Computed values

Q: What does r2SCAN+U give for AlWO4 (space group P21/c, #14)?
A: The K0 is 266 GPa.

Q: What does DFT (r2SCAN) give for Pb2Sc14N10S3 (space group P-6m2, #187)?
A: The K0 is 129 GPa.

Q: What does r2SCAN+rVV10 give for Rb2YHfO3N (space group Cmce, #64)?
A: The K0 is 100 GPa.

Task: estimate the r2SCAN+U result for Ca4V2O9 (space group P21/m).
Answer: K0 64 GPa

Task: estimate the r2SCAN+rVV10 result for LuBi2InS6 (space group Pmn21, #31).
Answer: K0 47 GPa

Task: estimate the DFT (r2SCAN) result for W3Ni4Pt2 (space group Immm, #71).
Answer: K0 288 GPa

Q: What does DFT (r2SCAN) give for Cu9Mg2GaSn4Te16 (space group P-4, #81)?
A: The K0 is 49 GPa.

Task: estimate the DFT (r2SCAN) result for GaVO4 (space group C2/m).
Answer: K0 161 GPa

Task: estimate the DFT (r2SCAN) result for Ta2Fe3Si (space group P63/mmc).
Answer: K0 200 GPa

Q: What does DFT (r2SCAN) give for Sr5La2Pd17 (space group Cmm2)?
A: The K0 is 94 GPa.

Task: estimate the DFT (r2SCAN) result for scheelite-type barium molybdate.
Answer: K0 63 GPa
When it is measured, the bulk modulus is 56 GPa (scheelite, high-pressure synchrotron powder X-ray diffraction).

Task: estimate the r2SCAN+rVV10 result for K3ScBr6 (space group R-3, #148).
Answer: K0 17 GPa

Q: What does DFT (r2SCAN) give for BaLaY4O8 (space group Amm2)?
A: The K0 is 137 GPa.

Task: estimate the DFT (r2SCAN) result for NaSr4SnSe2S2 (space group P-42m, #111).
Answer: K0 40 GPa

Task: estimate the r2SCAN+rVV10 result for hexagonal WSi2 (space group P6222).
Answer: K0 241 GPa
Measurements on WSi2 (I4/mmm) find a bulk modulus of 222 GPa.

Task: estimate the DFT (r2SCAN) result for CaY7B16 (space group P6/mmm, #191).
Answer: K0 161 GPa

Task: estimate the DFT (r2SCAN) result for In2GaN3 (space group Cc, #9).
Answer: K0 156 GPa

Task: estimate the DFT (r2SCAN) result for ZnGa5HfN7 (space group Cm, #8).
Answer: K0 178 GPa

Q: What does DFT (r2SCAN) give for CrGa4 (space group Im-3m)?
A: The K0 is 101 GPa.

Task: estimate the r2SCAN+rVV10 result for LiSr2SiCl (space group P63/mmc).
Answer: K0 31 GPa

Q: What does DFT (r2SCAN) give for NaBaLaSiO5 (space group Ima2)?
A: The K0 is 81 GPa.

Q: What does DFT (r2SCAN) give for Ti2Os4AlSb (space group P4/mmm, #123)?
A: The K0 is 264 GPa.

Task: estimate the DFT (r2SCAN) result for K2CdO2 (space group Pbcn, #60).
Answer: K0 47 GPa

Task: estimate the DFT (r2SCAN) result for La2Be30Si3 (space group P-6, #174).
Answer: K0 107 GPa

Task: estimate the r2SCAN+U+rVV10 result for Ni(NO3)2 (space group P3221).
Answer: K0 5 GPa

Q: What does DFT (r2SCAN) give for Mn2Cr5SbO12 (space group P-3m1, #164)?
A: The K0 is 180 GPa.

Q: What does r2SCAN+U give for Ni2SnO4 (space group Fd-3m, #227)?
A: The K0 is 184 GPa.

Task: estimate the r2SCAN+rVV10 result for PrClF2 (space group P-3m1, #164).
Answer: K0 46 GPa

Q: What does DFT (r2SCAN) give for Bi5Sc3O12 (space group I-43m, #217)?
A: The K0 is 79 GPa.

Task: estimate the DFT (r2SCAN) result for Cs4Cd6S9 (space group P1, #1).
Answer: K0 21 GPa

Q: What does DFT (r2SCAN) give for Ir10Cu2Au18Be10Al5 (space group I4/m, #87)?
A: The K0 is 186 GPa.

Q: What does r2SCAN+rVV10 give for ZnBe4Te5 (space group I-4)?
A: The K0 is 59 GPa.